First-principles data

Q: What does PBEsol give for Al5Y in P4/mmm?
A: The softest optical mode frequency at q = 0 (negative if unstable) is 119.8 cm-1.

Q: What does r²SCAN give for SiO2 in C2 (+0.75% uniaxial strain along [100]) (remark: without LO-TO splitting)?
A: The highest-frequency Γ mode without LO–TO splitting is 1203 cm-1.
As measured, unstrained SiO2 (P42/mnm) has a highest zone-centre phonon of 966.2 cm⁻¹ (Raman).

Task: estimate the AM05 result for rubidium dibromoiodate in #166 (remark: without LO-TO splitting).
Answer: highest-frequency Γ mode without LO–TO splitting 171 cm-1

Q: What does r²SCAN give for CoSi in P63/mmc?
A: The electronic density of states near the Fermi level (within about 0.2 eV) is 0.485 states/eV per atom, the mean Fermi speed is 5.630 10⁵ m/s and the energy per atom referenced to the P213 structure is 275.5 meV/atom.

Q: What does MACE-MPA-0 (machine-learned potential) give for AgLaSb in #194?
A: The softest optical mode frequency at q = 0 (negative if unstable) is 15.61 cm-1.

Task: estimate the LDA result for Ta3WMo2 in P4/mmm.
Answer: electronic density of states near the Fermi level (within about 0.2 eV) 0.607 states/eV per atom

Task: estimate the PBEsol result for AsCaLi in #187 (remark: without LO-TO splitting).
Answer: highest-frequency Γ mode without LO–TO splitting 458 cm-1

Task: estimate the r2SCAN+D3(BJ) result for cadmium carbodiimide in #166 (+1.2% [112̄0]/[11̄00] shear strain).
Answer: calculated E_g (direct) 2.815 eV

Q: What does HISS give for CuPt₃ in #123?
A: The electronic density of states near the Fermi level (within about 0.4 eV) is 0.788 states/eV per atom.

Q: What does PBEsol give for BrS₄Sb₂Sc in #12 (remark: doubtful: it relaxed to a cell whose proportions differ from the given one's by over 8%)?
A: The softest optical mode frequency at q = 0 (negative if unstable) is 51.14 cm-1.

Task: estimate the PET-MAD-S 1.6+D3(BJ) (machine-learned potential) result for ordered Mg₀.₅Zn₀.₅PbBr₄ in #12 (-3% [010] uniaxial strain) (remark: without LO-TO splitting).
Answer: highest-frequency Γ mode without LO–TO splitting 241 cm-1

Task: estimate the PBEsol result for MgRuY₂ in #123.
Answer: bulk modulus B 57 GPa

Task: estimate the TASK result for BaF₆Mo in #148.
Answer: net magnetic moment μ 0.3 μB per atom

Task: estimate the rVV10 result for TiAs2O6H2 in P-3.
Answer: C13 23.61 GPa, C33 43.75 GPa, C44 32.09 GPa and Hill-averaged Poisson ratio 0.167

Q: What does PBEsol give for TiMoNiAl in F-43m?
A: The bulk modulus B is 175 GPa.

Q: What does PBEsol give for Sn4ZnPbS2Te4 in Cm?
A: The V/N is 29 Å^3/atom.